First-principles data

According to r2SCAN meta-GGA, a hafnium atom occupying a niobium lattice site (Hf_Nb) in NbP (No. 109) (sublattice concentration 1/18) has a unit-cell edge length a of 3.342 Å, a length of lattice vector c of 11.49 Å, a mean distance between the dopant and its 6 nearest neighbours of 2.582 Å and a volume change per atom of 0.705 %.

At the r2SCAN meta-GGA level, a lead atom occupying an iron lattice site (Pb_Fe) (site 2 of 2) in LaBiFe2O6 (No. 146) (sublattice concentration 1/6) shows a unit-cell edge length a of 5.668 Å, a length of lattice vector c of 13.98 Å, a mean distance between the dopant and its 6 nearest neighbours of 2.265 Å and a volume change per atom of 6.158 %.

According to DFT (PBEsol), a bismuth atom occupying a magnesium lattice site (Bi_Mg) in ordered Mg0.25Zn0.75O (No. 38) (sublattice concentration 1/4) has a unit-cell edge length a of 3.303 Å, a unit cell dimension b of 7.798 Å, a length of lattice vector c of 7.943 Å, a mean distance between the dopant and its 4 nearest neighbours of 2.243 Å and a volume change per atom of 3.175 %.

At the rev-vdW-DF2 level, Mo3VS7Se (P3m1) shows a unit-cell edge length a of 3.183 Å and a length of lattice vector c of 24.57 Å.

At the r2SCAN meta-GGA level, HfZrNbN3 (No. 107) shows a unit-cell edge length a of 3.183 Å, a length of lattice vector c of 13.63 Å, a volumetric mass density of 9.729 g cm⁻³, a nearest-neighbor distance averaged over all atoms of 2.208 Å and an average distance d_avg from Nb to the 6 nearest atoms of 2.277 Å.

At the DFT (PBEsol) level, Ti6GaAl5 (No. 12) shows a unit-cell edge length a of 7.901 Å, a unit cell dimension b of 8.036 Å, a length of lattice vector c of 6.237 Å, a volumetric mass density of 4.347 g cm⁻³, a nearest-neighbor distance averaged over all atoms of 2.787 Å and an angle β between the conventional lattice vectors a and c of 108.4 °.

According to r2SCAN meta-GGA, ZrNbN2 (No. 187) has a unit-cell edge length a of 3.062 Å, a length of lattice vector c of 5.565 Å, a volumetric mass density of 7.797 g cm⁻³, a nearest-neighbor distance averaged over all atoms of 2.232 Å and an average distance d_avg from Zr to the 6 nearest atoms of 2.286 Å.

According to DFT (PBE), Al substituting for Ni in BaNiS2 (P4/nmm) (12.5% Al) has a unit-cell edge length a of 4.446 Å, a length of lattice vector c of 8.983 Å, a mean distance between the dopant and its 5 nearest neighbours of 2.372 Å and a volume change per atom of 1.737 %.

At the DFT (PBE) level, monoclinic ZrO2 (P21/c) shows a unit-cell edge length a of 5.193 Å, a unit cell dimension b of 5.248 Å, a length of lattice vector c of 5.381 Å, a volumetric mass density of 5.662 g cm⁻³, a nearest-neighbor distance averaged over all atoms of 2.096 Å and an angle β between the conventional lattice vectors a and c of 99.65 °. Experimentally, it has a = 5.147, b = 5.205, c = 5.319 Å (powder XRD, on the paper's own axes) and a density of 5.89 g/cm³ (baddeleyite, specific gravity).

At the DFT (PBEsol) level, TlPF6 (R-3m) (under -1% of biaxial strain in the (0001) plane (on the ordered crystal's own axes)) shows a unit-cell edge length a of 5.297 Å and a length of lattice vector c of 14.77 Å.

At the DFT (PBE) level, CdZnTe2 (R3m) shows a unit-cell edge length a of 4.519 Å and a length of lattice vector c of 22.27 Å.

At the DFT (PBEsol) level, MnPtAs (No. 216) shows a unit-cell edge length a of 5.924 Å, a volumetric mass density of 10.38 g cm⁻³, a nearest-neighbor distance averaged over all atoms of 2.565 Å and a shortest interatomic contact of 2.565 Å.